Computed values

InAl₂P₃ (indium aluminum phosphide) (space group Pmn2₁, orthorhombic)
functional: r²SCAN+D3(BJ)
computed minimum direct energy gap: 1.517 eV

Li₂BeSi (lithium beryllium silicide) (space group F4̄3m, cubic)
functional: DFT-HSE06
computed minimum direct energy gap: 1.422 eV

Ba₃SSe₂ (space group P3̄m1, trigonal), on the lattice of Pb3SSe2
functional: DFT-HSE06
computed minimum direct energy gap: 2.442 eV

ordered Mg₀.₅Zn₀.₅O (space group P3̄m1, trigonal), +1% uniaxial strain along [0001]
functional: DD-r²SCANH
computed minimum direct energy gap: 4.760 eV
experiment: Mg0.5Zn0.5O (alloy, P63mc): band gap = 4.5 eV (film)

NaLi2BiBr6 (space group R-3)
functional: B1WC
computed minimum direct energy gap: 4.449 eV

LiYS₂ (lithium yttrium sulfide) (space group P3̄m1, trigonal)
functional: WC
computed minimum direct energy gap: 2.362 eV

HfO2 (space group P42/nmc), +4.5% uniaxial strain along [001], other dimensions held
functional: DD-RSH-CAM
computed minimum direct energy gap: 7.483 eV
experiment: unstrained HfO2 (phase not stated): smallest direct gap = 5.9 eV

LiCuInAlTe₄ (space group I4̄, tetragonal), +1% uniaxial strain along [110]
functional: DFT-PBEsol
computed minimum direct energy gap: 1.146 eV

B20 RuGe (space group P213), +0.5% uniaxial strain along [110]
functional: DFT-HSE06
computed minimum direct energy gap: 0.719 eV
experiment: unstrained RuGe (B20 cubic, P213): band gap = 0.15 eV (ceramic, electrical resistivity)

berndtite (stannic sulfide) (space group P3̄m1, trigonal), -1% uniaxial strain along [1-100]
functional: DD-PBE0
computed minimum direct energy gap: 2.720 eV
experiment: unstrained SnS2 (CdI2 type, P-3m1): smallest direct gap = 2.88 eV (single crystal, forbidden direct transitions, optical absorption)

In2C3N6 (space group C2/m)
functional: DFT-HSE06
computed minimum direct energy gap: 2.614 eV

ScGaAlN₃ (scandium gallium aluminum nitride) (space group I4mm, tetragonal), +3% biaxial strain in the (110) plane
functional: PBE0
computed minimum direct energy gap: 2.810 eV